First-principles data

PBEsol predicts that nickel(II) tungstate in No. 13 (under biaxial strain of +1.5% in the (010) plane) (remark: not the ground state; without LO-TO splitting) has a highest zone-center phonon of 817 cm-1. Experimentally, unstrained NiWO4 (wolframite, monoclinic, P2/c) has a highest zone-centre phonon of 891 cm⁻¹ (powder, Raman). PBEsol predicts that LiZnN in F-43m (remark: without LO-TO splitting) has a highest zone-center phonon of 483 cm-1. HSE06 gives indium bismuthide in No. 129 (remark: without LO-TO splitting) a highest zone-center phonon of 129 cm-1. GFN1-xTB (tight binding) predicts that rock-salt indium(III) phosphide (ε_[111] = -0.75%, uniaxial) (remark: without LO-TO splitting) has a highest zone-center phonon of 239 cm-1. When unstrained InP (zinc blende, F-43m) is measured, the highest zone-centre phonon is 305 cm⁻¹ (single crystal, 300 K, Raman scattering). r2SCAN predicts that Hg2Zn2Se3Te in Cm (-1.2% biaxial strain in the (001) plane) (remark: without LO-TO splitting) has a highest zone-center phonon of 215 cm-1. r2SCAN+D3(BJ) gives Hf<sub>4</sub>N<sub>4</sub>At<sub>3</sub>Br in No. 42 (remark: without LO-TO splitting) a highest zone-center phonon of 782 cm-1. r2SCAN gives W<sub>2</sub>Co<sub>3</sub>Cu in No. 166 (remark: doubtful: the cells may be in different spin or electronic states, so their differences needn't come from the stated change; without LO-TO splitting) a highest zone-center phonon of 416 cm-1. HSE06 predicts that KIF2 in P63/mmc (+1.5% biaxial strain in the (10-10) plane) (remark: without LO-TO splitting) has a highest zone-center phonon of 472 cm-1.